Relaxed structures from a DFT study of Pt on Al's site in AlSb (F-43m)

They can include metastable forms and reference structures, such as a clean host or a free molecule. Learned potentials proposed many of the starting structures, and made any amorphous part.

A periodic cell (Al26PtSb27, charge +1), relaxed in r2SCAN+rVV10:
54
Lattice="9.2372 0 -9.2372 0 9.2372 -9.2372 9.2372 9.2372 0" pbc="T T T"
Sb 16.992 17.063 -16.998
Sb 13.867 13.883 -16.935
Sb 10.864 10.584 -16.834
Al 9.268 6.239 -15.4
Al 9.286 12.261 -15.38
Sb 13.856 10.854 -13.856
Sb 16.939 13.881 -13.865
Sb 13.858 16.946 -13.851
Sb 10.807 7.683 -13.795
Sb 7.721 10.784 -13.81
Sb 10.78 13.887 -13.838
Al 6.166 6.174 -12.307
Al 9.251 9.226 -12.284
Al 6.179 12.348 -12.294
Al 12.3 12.345 -12.294
Sb 16.842 10.556 -10.879
Sb 7.719 7.677 -10.756
Sb 13.79 7.675 -10.807
Sb 4.66 10.783 -10.751
Sb 10.768 10.798 -10.766
Sb 7.706 13.907 -10.769
Sb 13.851 13.879 -10.769
Sb 10.747 4.511 -10.748
Sb 10.709 17.063 -10.723
Al 15.4 6.235 -9.266
Al 12.284 9.223 -9.251
Al 15.398 12.248 -9.264
Pt 9.239 0.185 -9.235
Al 9.239 6.104 -9.235
Al 3.07 6.24 -9.202
Al 6.19 9.225 -9.225
Al 3.083 12.257 -9.194
Al 9.234 12.351 -9.239
Sb 7.732 4.51 -7.722
Sb 4.68 7.681 -7.667
Sb 10.76 7.676 -7.713
Sb 7.706 10.798 -7.707
Sb 13.81 10.776 -7.716
Sb 10.766 13.903 -7.706
Al 6.186 6.06 -6.191
Al 12.315 6.175 -6.16
Al 9.222 9.224 -6.19
Al 6.178 12.345 -6.177
Al 12.296 12.348 -6.179
Al 6.153 0.103 -6.145
Al 3.191 9.178 -6.047
Sb 7.665 7.677 -4.683
Sb 10.758 10.779 -4.665
Sb 4.617 4.589 -4.619
Al 6.036 9.163 -3.199
Al 3.089 0.104 -3.085
Al 3.045 6.061 -3.051
Al 9.211 6.235 -3.079
Al 9.204 12.252 -3.084

A periodic cell (Al26PtSb27, charge +3), relaxed in r2SCAN+rVV10:
54
Lattice="9.2372 0 -9.2372 0 9.2372 -9.2372 9.2372 9.2372 0" pbc="T T T"
Sb 13.867 13.848 -16.966
Sb 10.641 10.692 -16.892
Sb 17.031 16.999 -16.871
Al 12.296 9.228 -15.345
Sb 13.861 10.805 -13.872
Sb 10.808 13.817 -13.89
Sb 16.917 13.837 -13.854
Sb 13.859 16.885 -13.868
Sb 10.785 7.704 -13.765
Sb 7.672 10.784 -13.76
Al 6.171 6.155 -12.302
Al 12.353 6.157 -12.273
Al 9.223 9.245 -12.251
Al 12.31 12.307 -12.305
Sb 10.686 16.965 -10.886
Sb 10.774 4.617 -10.764
Sb 13.906 7.718 -10.786
Sb 17.047 10.687 -10.83
Sb 4.588 10.762 -10.759
Sb 10.787 10.773 -10.758
Sb 13.852 13.839 -10.78
Sb 7.722 13.86 -10.783
Sb 7.674 7.684 -10.749
Pt 9.255 18.424 -9.265
Al 6.21 3.043 -9.236
Al 12.252 3.043 -9.238
Al 9.229 6.164 -9.238
Al 6.138 9.243 -9.232
Al 12.332 9.237 -9.248
Al 9.239 12.323 -9.241
Al 12.277 15.431 -9.235
Sb 7.687 4.614 -7.713
Sb 4.564 7.717 -7.704
Sb 10.794 7.68 -7.733
Sb 7.692 10.774 -7.726
Sb 13.877 10.761 -7.722
Sb 10.761 13.865 -7.71
Al 3.122 3.119 -6.213
Al 12.31 6.15 -6.193
Al 6.103 6.155 -6.199
Al 9.25 9.245 -6.224
Al 6.167 12.323 -6.189
Al 6.153 0.075 -6.102
Al 9.128 3.096 -6.099
Al 0.088 6.159 -6.087
Sb 7.692 7.692 -4.723
Sb 10.8 10.785 -4.717
Sb 4.61 4.622 -4.616
Al 9.162 6.132 -3.183
Al 3.093 0.068 -3.15
Al 0.101 3.096 -3.142
Al 6.17 9.219 -3.149
Al 6.109 3.119 -3.024
Al 6.209 6.202 -0.024

A periodic cell (Al26PtSb27, charge -1), relaxed in r2SCAN+rVV10 with forces of up to 0.18 eV/Å left:
54
Lattice="9.2372 0 -9.2372 0 9.2372 -9.2372 9.2372 9.2372 0" pbc="T T T"
Al 12.286 12.335 -18.397
Sb 17.123 16.888 -17.054
Sb 10.752 10.739 -16.928
Sb 13.86 13.901 -16.919
Al 6.285 9.244 -15.492
Al 12.305 9.297 -15.391
Al 15.38 12.334 -15.381
Al 9.317 12.351 -15.404
Sb 10.804 7.695 -13.859
Sb 7.742 10.794 -13.88
Sb 16.909 13.898 -13.85
Sb 13.858 17.043 -13.851
Sb 13.864 10.78 -13.845
Sb 10.807 13.904 -13.846
Al 9.178 3.117 -12.296
Al 6.134 6.213 -12.329
Al 12.331 6.167 -12.291
Al 9.254 9.233 -12.327
Al 15.431 9.306 -12.293
Al 6.144 12.269 -12.322
Al 12.335 12.335 -12.321
Al 9.221 15.382 -12.303
Sb 10.779 4.619 -10.765
Sb 7.698 7.72 -10.771
Sb 13.902 7.707 -10.778
Sb 16.998 10.737 -10.754
Sb 10.794 10.781 -10.783
Sb 7.683 13.811 -10.788
Sb 13.862 13.894 -10.782
Sb 4.582 10.785 -10.734
Sb 10.616 16.886 -10.633
Al 6.204 3.096 -9.301
Pt 9.254 0.076 -9.224
Al 9.238 6.167 -9.233
Al 6.14 9.233 -9.216
Al 12.345 9.236 -9.245
Al 9.243 12.304 -9.231
Al 6.202 15.398 -9.234
Al 12.291 15.386 -9.211
Sb 7.709 4.616 -7.693
Sb 4.593 7.701 -7.676
Sb 10.779 7.723 -7.699
Sb 7.687 10.783 -7.682
Sb 13.911 10.781 -7.728
Sb 10.809 13.795 -7.664
Al 0.035 6.132 -6.151
Al 6.166 6.165 -6.159
Al 3.119 3.024 -6.128
Al 12.342 6.215 -6.139
Al 9.23 9.238 -6.137
Sb 4.628 4.614 -4.608
Sb 7.687 7.704 -4.595
Sb 10.747 10.791 -4.579
Al 2.967 0.009 -2.963

A periodic cell (Al26PtSb27, charge -1, atomic moments summing to 1.1 μB), relaxed in r2SCAN+rVV10:
54
Lattice="9.2372 0 -9.2372 0 9.2372 -9.2372 9.2372 9.2372 0" pbc="T T T"
Al 12.307 12.273 -18.416
Sb 17.002 17.033 -17.008
Sb 10.827 10.684 -16.876
Sb 13.866 13.873 -16.943
Al 9.217 6.212 -15.422
Al 9.292 12.273 -15.396
Al 15.394 12.331 -15.394
Al 12.322 15.391 -15.391
Sb 13.856 10.798 -13.855
Sb 16.944 13.871 -13.864
Sb 13.865 16.939 -13.85
Sb 10.787 7.684 -13.838
Sb 7.706 10.784 -13.844
Sb 10.771 13.874 -13.845
Al 6.162 6.149 -12.312
Al 9.243 9.231 -12.31
Al 6.169 12.322 -12.3
Al 12.316 12.33 -12.317
Al 18.426 12.268 -12.308
Sb 10.765 4.551 -10.764
Sb 7.708 7.686 -10.765
Sb 13.837 7.682 -10.786
Sb 16.886 10.665 -10.831
Sb 4.621 10.784 -10.766
Sb 10.776 10.788 -10.771
Sb 7.699 13.888 -10.776
Sb 13.847 13.87 -10.765
Sb 10.701 17.032 -10.716
Al 3.047 6.212 -9.255
Al 15.409 12.269 -9.284
Pt 9.243 0.168 -9.233
Al 9.238 6.116 -9.236
Al 15.422 6.209 -9.217
Al 6.16 9.232 -9.232
Al 12.314 9.231 -9.238
Al 9.236 12.34 -9.238
Sb 7.712 4.551 -7.707
Sb 4.634 7.683 -7.687
Sb 10.769 7.681 -7.705
Sb 7.699 10.79 -7.702
Sb 13.849 10.786 -7.702
Sb 10.772 13.887 -7.699
Al 6.177 0.013 -6.173
Al 6.177 6.114 -6.179
Al 9.231 9.229 -6.165
Al 12.304 12.328 -6.17
Al 3.122 9.225 -6.114
Sb 4.619 4.604 -4.615
Sb 7.686 7.682 -4.637
Sb 10.769 10.783 -4.631
Al 3.062 0.012 -3.065
Al 3.057 6.115 -3.058
Al 9.258 6.207 -3.056
Al 6.111 9.218 -3.126

A periodic cell (Al26PtSb27, charge -3), relaxed in r2SCAN+rVV10 with forces of up to 0.20 eV/Å left:
54
Lattice="9.2372 0 -9.2372 0 9.2372 -9.2372 9.2372 9.2372 0" pbc="T T T"
Al 12.284 12.274 -18.413
Al 15.444 15.45 -18.392
Sb 10.704 10.708 -17.021
Sb 13.855 13.852 -16.964
Sb 17 17.034 -16.998
Al 12.271 9.319 -15.451
Al 9.315 12.276 -15.443
Al 15.375 12.327 -15.378
Al 12.326 15.364 -15.402
Al 18.394 15.445 -15.445
Al 15.421 18.417 -15.42
Sb 10.772 7.708 -13.9
Sb 13.86 10.744 -13.865
Sb 7.693 10.796 -13.886
Sb 10.763 13.855 -13.872
Sb 16.96 13.852 -13.856
Sb 13.87 16.912 -13.867
Al 12.345 12.328 -12.352
Al 12.309 6.196 -12.307
Al 9.24 9.248 -12.344
Al 15.449 9.324 -12.272
Al 6.186 12.345 -12.307
Al 18.414 12.272 -12.287
Al 9.332 15.45 -12.284
Al 15.406 15.367 -12.326
Al 12.319 18.421 -12.319
Sb 10.789 4.593 -10.791
Sb 7.704 7.702 -10.783
Sb 13.9 7.712 -10.772
Sb 4.607 10.798 -10.798
Sb 10.786 10.796 -10.788
Sb 7.711 13.926 -10.778
Sb 13.871 13.856 -10.772
Sb 17.021 10.708 -10.706
Sb 10.739 17.033 -10.743
Al 15.441 12.279 -9.317
Al 12.287 15.446 -9.334
Pt 9.257 18.467 -9.253
Al 9.243 6.13 -9.243
Al 6.142 9.248 -9.246
Al 12.342 9.248 -9.241
Al 9.244 12.358 -9.244
Sb 7.695 4.596 -7.696
Sb 4.587 7.71 -7.713
Sb 10.783 7.699 -7.703
Sb 7.701 10.794 -7.702
Sb 13.887 10.796 -7.694
Sb 10.782 13.923 -7.711
Al 6.179 6.199 -6.175
Al 12.311 12.344 -6.184
Al 9.246 9.247 -6.143
Sb 4.625 4.65 -4.624
Sb 7.713 7.715 -4.585
Sb 10.798 10.796 -4.609

A periodic cell (Al26PtSb27, charge -2, atomic moments summing to 0.6 μB), relaxed in r2SCAN+rVV10:
54
Lattice="9.2372 0 -9.2372 0 9.2372 -9.2372 9.2372 9.2372 0" pbc="T T T"
Al 12.287 12.306 -18.395
Al 15.433 15.411 -18.426
Sb 17.047 16.939 -17.007
Sb 10.746 10.741 -16.943
Sb 13.857 13.873 -16.926
Al 12.292 9.293 -15.408
Al 9.302 12.311 -15.406
Al 15.378 12.328 -15.367
Al 12.33 15.404 -15.376
Al 18.458 15.4 -15.401
Al 15.469 18.439 -15.443
Sb 10.789 7.697 -13.861
Sb 7.713 10.786 -13.867
Sb 13.859 10.759 -13.846
Sb 10.78 13.876 -13.846
Sb 16.934 13.873 -13.841
Sb 13.859 16.974 -13.843
Al 6.153 6.169 -12.311
Al 12.319 6.17 -12.288
Al 9.25 9.24 -12.321
Al 15.429 9.295 -12.282
Al 6.156 12.293 -12.304
Al 12.338 12.329 -12.326
Al 18.418 12.315 -12.281
Al 9.267 15.405 -12.277
Al 12.252 18.44 -12.24
Sb 10.781 4.607 -10.762
Sb 7.703 7.711 -10.763
Sb 13.892 7.702 -10.765
Sb 4.589 10.783 -10.752
Sb 10.792 10.786 -10.772
Sb 7.686 13.851 -10.773
Sb 13.86 13.874 -10.765
Sb 16.97 10.745 -10.746
Sb 10.673 16.946 -10.668
Al 15.431 12.311 -9.288
Al 12.288 15.409 -9.254
Pt 9.234 0.069 -9.221
Al 9.243 6.153 -9.224
Al 6.141 9.24 -9.22
Al 12.346 9.242 -9.231
Al 9.241 12.324 -9.227
Sb 7.703 4.609 -7.685
Sb 4.599 7.699 -7.684
Sb 10.783 7.714 -7.687
Sb 7.692 10.784 -7.679
Sb 13.896 10.785 -7.695
Sb 10.794 13.846 -7.674
Al 6.169 6.17 -6.153
Al 3.095 3.057 -6.14
Al 9.236 9.242 -6.128
Sb 4.625 4.623 -4.602
Sb 7.7 7.699 -4.586
Sb 10.771 10.787 -4.579

A periodic cell (Al26PtSb27, atomic moments summing to 0.5 μB), relaxed in r2SCAN+rVV10 with forces of up to 0.19 eV/Å left:
54
Lattice="9.2372 0 -9.2372 0 9.2372 -9.2372 9.2372 9.2372 0" pbc="T T T"
Al 12.307 12.289 -18.416
Sb 17.047 16.99 -17.044
Sb 10.811 10.661 -16.886
Sb 13.862 13.888 -16.933
Al 9.256 6.195 -15.409
Al 9.297 12.296 -15.396
Al 15.395 12.34 -15.399
Sb 13.854 10.817 -13.857
Sb 16.928 13.887 -13.861
Sb 13.855 16.979 -13.855
Sb 10.799 7.685 -13.834
Sb 7.73 10.779 -13.847
Sb 10.783 13.889 -13.847
Al 6.154 6.188 -12.317
Al 9.253 9.224 -12.303
Al 6.16 12.302 -12.312
Al 12.314 12.339 -12.314
Al 18.423 12.292 -12.31
Sb 10.763 4.554 -10.761
Sb 7.712 7.691 -10.761
Sb 13.839 7.684 -10.797
Sb 16.904 10.638 -10.823
Sb 10.779 10.791 -10.777
Sb 7.69 13.856 -10.785
Sb 13.85 13.886 -10.777
Sb 4.623 10.777 -10.744
Sb 10.654 16.989 -10.677
Al 12.306 9.222 -9.253
Al 15.41 12.285 -9.287
Pt 9.244 0.15 -9.23
Al 9.238 6.12 -9.236
Al 3.055 6.2 -9.215
Al 6.169 9.225 -9.221
Al 9.237 12.329 -9.237
Sb 7.714 4.554 -7.71
Sb 4.637 7.687 -7.676
Sb 10.763 7.691 -7.71
Sb 7.696 10.79 -7.695
Sb 13.851 10.773 -7.727
Sb 10.785 13.854 -7.687
Al 6.211 0.051 -6.202
Al 6.173 6.106 -6.177
Al 12.322 6.185 -6.154
Al 9.221 9.223 -6.168
Al 12.318 12.302 -6.159
Al 3.128 9.23 -6.105
Sb 4.619 4.597 -4.617
Sb 7.674 7.682 -4.639
Sb 10.747 10.777 -4.627
Al 3.063 6.107 -3.059
Al 9.221 6.19 -3.068
Al 6.103 9.226 -3.136
Al 3.029 0.051 -3.029
Al 6.179 6.195 -0.015

A periodic cell (Al26PtSb27, atomic moments summing to 1.6 μB), relaxed in r2SCAN+rVV10:
54
Lattice="9.2372 0 -9.2372 0 9.2372 -9.2372 9.2372 9.2372 0" pbc="T T T"
Sb 10.722 10.733 -16.991
Sb 13.841 13.839 -16.934
Sb 16.936 16.948 -16.936
Al 9.237 6.161 -15.388
Al 12.297 9.251 -15.415
Al 15.388 12.311 -15.389
Sb 10.774 7.708 -13.86
Sb 13.854 10.766 -13.858
Sb 10.775 13.839 -13.869
Sb 13.854 16.912 -13.856
Sb 7.694 10.782 -13.841
Sb 16.933 13.84 -13.844
Al 6.17 6.152 -12.306
Al 12.323 6.179 -12.317
Al 9.241 9.239 -12.311
Al 15.412 9.253 -12.298
Al 12.321 12.31 -12.324
Sb 10.785 4.631 -10.783
Sb 7.705 7.7 -10.769
Sb 13.862 7.71 -10.771
Sb 4.633 10.781 -10.78
Sb 10.778 10.786 -10.774
Sb 13.867 13.84 -10.78
Sb 7.703 13.868 -10.772
Sb 10.775 16.948 -10.773
Sb 16.983 10.742 -10.726
Al 6.172 3.069 -9.217
Al 3.087 6.161 -9.234
Al 9.238 6.151 -9.236
Al 15.39 6.159 -9.236
Al 6.164 9.239 -9.233
Al 12.314 9.239 -9.236
Al 9.238 12.323 -9.236
Pt 9.232 18.414 -9.241
Sb 7.692 4.631 -7.688
Sb 4.617 7.709 -7.699
Sb 10.768 7.702 -7.702
Sb 7.7 10.787 -7.696
Sb 13.844 10.784 -7.69
Sb 10.773 13.869 -7.7
Al 3.079 3.103 -6.157
Al 9.223 3.061 -6.175
Al 12.303 6.149 -6.168
Al 6.157 6.179 -6.15
Al 9.235 9.24 -6.159
Al 6.151 0.019 -6.147
Sb 4.62 4.639 -4.616
Sb 7.703 7.709 -4.609
Sb 10.782 10.784 -4.63
Al 3.088 0.02 -3.086
Al 0.017 3.067 -3.063
Al 6.162 3.1 -3.075
Al 9.241 6.16 -3.083
Al 3.063 3.063 -0.017

A periodic cell (Al26PtSb27, charge +2, atomic moments summing to 0.5 μB), relaxed in r2SCAN+rVV10:
54
Lattice="9.2372 0 -9.2372 0 9.2372 -9.2372 9.2372 9.2372 0" pbc="T T T"
Sb 10.751 10.661 -16.908
Sb 13.861 13.86 -16.945
Sb 16.974 17.003 -16.929
Al 9.202 12.302 -15.372
Sb 13.86 10.818 -13.863
Sb 10.794 13.851 -13.866
Sb 16.92 13.852 -13.865
Sb 13.857 16.901 -13.862
Sb 10.793 7.702 -13.796
Sb 7.699 10.783 -13.795
Al 6.171 6.161 -12.301
Al 9.24 9.236 -12.274
Al 12.306 12.318 -12.306
Sb 10.765 4.586 -10.765
Sb 7.699 7.688 -10.761
Sb 13.847 7.702 -10.797
Sb 16.952 10.649 -10.821
Sb 4.631 10.772 -10.764
Sb 10.78 10.788 -10.764
Sb 13.854 13.849 -10.78
Sb 7.71 13.878 -10.777
Sb 10.729 16.995 -10.813
Al 12.309 9.229 -9.252
Al 9.236 6.146 -9.242
Al 3.067 6.201 -9.213
Al 6.167 9.233 -9.236
Al 3.064 12.287 -9.246
Al 9.235 12.328 -9.245
Al 15.414 12.281 -9.224
Sb 7.71 4.585 -7.716
Sb 4.621 7.71 -7.696
Sb 10.776 7.688 -7.725
Sb 7.697 10.786 -7.721
Sb 13.839 10.768 -7.717
Sb 10.762 13.876 -7.715
Al 3.085 3.112 -6.194
Al 6.14 6.122 -6.194
Al 12.305 6.162 -6.185
Al 9.232 9.233 -6.212
Al 6.169 12.321 -6.186
Al 6.142 0.088 -6.119
Al 0.06 6.187 -6.127
Al 3.113 9.21 -6.1
Sb 7.68 7.692 -4.698
Sb 10.774 10.778 -4.692
Sb 4.614 4.606 -4.63
Al 6.12 9.194 -3.157
Al 3.1 0.087 -3.128
Al 0.045 3.065 -3.111
Al 6.146 3.114 -3.056
Al 3.088 6.121 -3.063
Al 9.184 6.176 -3.132
Al 6.169 6.2 -0.037
Pt 9.24 9.243 -0.012

A periodic cell (Al63PtSb64, charge +1), relaxed in r2SCAN+rVV10:
128
Lattice="-12.3163 0 12.3163 0 12.3163 12.3163 -12.3163 12.3163 0" pbc="T T T"
Al -3.071 0.069 3.074
Al -3.057 6.087 3.056
Al -9.244 6.169 3.074
Al -6.129 9.187 3.086
Al -12.287 9.308 3.067
Al -12.283 15.327 3.075
Al -9.116 12.269 3.205
Sb -4.617 4.592 4.615
Sb -7.693 7.676 4.626
Sb -10.747 10.763 4.671
Sb -13.839 13.852 4.652
Al -3.089 9.187 6.123
Al -6.159 0.036 6.16
Al -6.161 6.128 6.158
Al -9.232 9.187 6.192
Al -15.388 9.251 6.165
Al -12.301 12.306 6.188
Al -6.16 12.282 6.159
Al -15.39 15.404 6.177
Al -9.23 15.402 6.184
Al -12.315 18.477 6.167
Sb -7.704 4.593 7.701
Sb -10.782 7.655 7.725
Sb -4.628 7.677 7.689
Sb -13.847 10.769 7.716
Sb -7.708 10.758 7.706
Sb -16.923 13.852 7.715
Sb -10.771 13.862 7.716
Sb -13.85 16.943 7.711
Al -3.201 12.272 9.116
Al -9.247 0.069 9.244
Al -3.077 6.17 9.242
Al -12.316 9.213 9.249
Al -6.193 9.188 9.23
Al -18.472 9.253 9.249
Al -9.244 12.302 9.245
Al -18.462 15.404 9.247
Al -12.313 15.403 9.25
Al -6.178 15.4 9.233
Al -9.264 6.088 9.26
Al -15.383 12.311 9.254
Sb -4.67 10.764 10.745
Sb -10.804 4.526 10.8
Sb -13.851 7.666 10.783
Sb -7.728 7.655 10.778
Sb -16.92 10.768 10.79
Sb -10.783 10.759 10.782
Sb -19.988 13.852 10.797
Sb -13.85 13.861 10.786
Sb -7.715 13.861 10.772
Sb -16.926 16.944 10.785
Sb -10.78 16.957 10.781
Sb -13.857 20.042 10.776
Pt -12.32 0.181 12.317
Al -12.317 6.112 12.317
Al -15.386 9.211 12.319
Al -9.25 9.213 12.316
Al -3.059 9.314 12.281
Al -18.45 12.307 12.334
Al -12.318 12.306 12.317
Al -6.188 12.305 12.301
Al -3.066 15.321 12.282
Al -15.386 15.403 12.322
Al -9.249 15.402 12.313
Al -18.471 18.477 12.319
Al -12.317 18.502 12.317
Al -6.164 18.474 12.314
Al -21.576 9.312 12.35
Al -21.571 15.321 12.351
Sb -13.832 4.525 13.833
Sb -7.715 10.768 13.847
Sb -4.647 13.849 13.836
Sb -10.787 13.86 13.85
Sb -7.71 16.942 13.849
Sb -16.916 20.059 13.848
Sb -13.777 23.214 13.788
Sb -16.909 7.654 13.854
Sb -10.784 7.667 13.851
Sb -19.967 10.764 13.888
Sb -13.853 10.759 13.853
Sb -16.92 13.861 13.863
Sb -20.02 16.915 13.869
Sb -13.854 16.958 13.854
Sb -10.779 20.043 13.857
Sb -23.013 13.651 13.951
Al -12.319 9.212 15.386
Al -6.161 9.256 15.39
Al -15.391 12.302 15.39
Al -9.253 12.31 15.382
Al -18.453 15.401 15.404
Al -12.323 15.403 15.386
Al -6.175 15.401 15.386
Al -21.547 18.473 15.403
Al -15.384 18.509 15.386
Sb -13.855 7.654 16.908
Sb -16.93 10.758 16.926
Sb -10.788 10.767 16.92
Sb -13.864 13.861 16.919
Sb -7.713 13.851 16.921
Sb -23.08 16.92 16.936
Sb -10.786 16.944 16.924
Sb -16.926 16.971 16.929
Sb -20.01 20.027 16.939
Sb -13.848 20.055 16.918
Sb -16.92 23.102 16.926
Sb -19.96 13.885 16.992
Al -12.335 12.305 18.446
Al -9.244 9.253 18.471
Al -15.402 15.4 18.455
Al -9.248 15.402 18.457
Al -18.473 18.491 18.479
Al -12.323 18.476 18.469
Sb -13.891 10.762 19.962
Sb -16.991 13.883 19.959
Sb -10.799 13.851 19.984
Sb -13.869 16.919 20.015
Sb -20.022 16.971 20.028
Sb -16.936 20.028 20.018
Sb -23.102 20.057 20.034
Sb -20.028 23.1 20.029
Al -15.402 18.468 21.55
Al -12.353 9.311 21.569
Al -12.355 15.327 21.559
Al -21.565 18.509 21.568
Sb -13.938 13.661 23.001
Sb -16.93 16.914 23.085
Sb -20.034 20.057 23.106
Sb -23.172 23.216 23.167

A periodic cell (Al63PtSb64, charge -1), relaxed in r2SCAN+rVV10:
128
Lattice="-12.3163 0 12.3163 0 12.3163 12.3163 -12.3163 12.3163 0" pbc="T T T"
Al -15.254 12.314 2.963
Al -12.28 9.205 3.088
Al -6.175 9.24 3.075
Sb -4.607 4.607 4.613
Sb -7.695 7.681 4.623
Sb -10.752 10.771 4.615
Sb -13.815 13.866 4.589
Al -15.391 9.258 6.146
Al -12.3 12.312 6.139
Al -15.385 15.367 6.138
Al -6.156 6.139 6.16
Al -12.314 6.168 6.157
Al -9.227 9.236 6.163
Al -3.085 9.238 6.157
Al -18.472 12.315 6.16
Sb -7.706 4.607 7.706
Sb -10.768 7.698 7.704
Sb -4.618 7.682 7.696
Sb -13.847 10.788 7.692
Sb -7.678 10.774 7.698
Sb -16.942 13.856 7.705
Sb -10.764 13.855 7.688
Sb -13.852 16.914 7.68
Al -15.405 6.191 9.229
Al -12.312 9.245 9.235
Al -6.136 9.241 9.245
Al -0.033 9.209 9.233
Al -18.499 9.257 9.246
Al -15.4 12.31 9.238
Al -9.221 12.318 9.231
Al -12.311 15.384 9.231
Al -15.411 18.427 9.223
Al -9.242 6.15 9.255
Al -18.511 15.366 9.257
Sb -10.786 4.614 10.787
Sb -13.855 7.717 10.78
Sb -7.687 7.7 10.778
Sb -16.949 10.788 10.787
Sb -10.768 10.785 10.775
Sb -4.577 10.78 10.765
Sb -20.069 13.856 10.818
Sb -13.86 13.851 10.777
Sb -7.677 13.855 10.771
Sb -16.956 16.912 10.78
Sb -10.77 16.924 10.773
Sb -13.873 19.958 10.754
Pt -12.311 0.088 12.322
Al -18.477 6.166 12.311
Al -12.314 6.167 12.318
Al -15.404 9.244 12.321
Al -9.225 9.245 12.316
Al -18.507 12.311 12.332
Al -12.313 12.316 12.32
Al -6.122 12.312 12.303
Al -15.404 15.386 12.323
Al -9.223 15.387 12.311
Al -18.465 18.483 12.325
Al -12.315 18.459 12.317
Al -15.342 21.553 12.301
Al -9.285 21.551 12.335
Al -21.602 15.399 12.384
Sb -13.661 23.037 13.74
Sb -13.842 4.614 13.849
Sb -7.68 10.79 13.849
Sb -4.56 13.856 13.817
Sb -16.939 7.699 13.862
Sb -10.774 7.718 13.856
Sb -20.049 10.778 13.87
Sb -13.862 10.785 13.862
Sb -23.131 13.833 13.884
Sb -16.952 13.855 13.863
Sb -10.768 13.857 13.859
Sb -13.86 16.925 13.862
Sb -7.672 16.913 13.855
Sb -20.014 16.959 13.865
Sb -16.915 20.032 13.851
Sb -10.756 19.957 13.881
Al -15.385 6.149 15.383
Al -9.222 6.193 15.406
Al -12.318 9.245 15.402
Al -6.131 9.259 15.39
Al -15.409 12.318 15.406
Al -9.229 12.312 15.397
Al -21.567 12.367 15.401
Al -24.573 15.434 15.396
Al -18.483 15.409 15.405
Al -12.32 15.385 15.404
Al -6.118 15.366 15.377
Al -9.218 18.427 15.412
Al -15.389 18.484 15.397
Sb -13.861 7.698 16.933
Sb -16.952 10.775 16.94
Sb -10.782 10.79 16.942
Sb -13.866 13.856 16.947
Sb -7.686 13.856 16.932
Sb -16.937 16.954 16.934
Sb -13.854 20.021 16.945
Sb -19.999 20.059 16.942
Sb -16.876 23.135 16.884
Sb -20.002 13.865 16.95
Sb -10.778 16.915 16.955
Sb -23.074 16.98 16.954
Al -12.315 6.171 18.483
Al -9.239 9.26 18.49
Al -18.473 12.337 18.478
Al -12.33 12.313 18.496
Al -21.542 15.412 18.473
Al -15.403 15.412 18.479
Al -9.244 15.368 18.496
Al -18.474 18.496 18.476
Sb -13.877 10.773 20.021
Sb -16.942 13.866 20.003
Sb -10.813 13.865 20.046
Sb -20.009 16.954 20.018
Sb -13.87 16.976 19.999
Sb -23.09 20.024 20.013
Sb -16.947 20.056 20.01
Sb -20.069 23.135 20.069
Al -18.462 15.411 21.548
Al -15.375 12.372 21.553
Al -12.371 15.43 21.558
Al -21.555 18.484 21.557
Al -9.374 12.314 21.673
Sb -13.808 13.831 23.075
Sb -16.93 16.959 23.088
Sb -20.028 20.031 23.104
Sb -23.281 23.037 23.215
Al -15.342 15.398 24.567
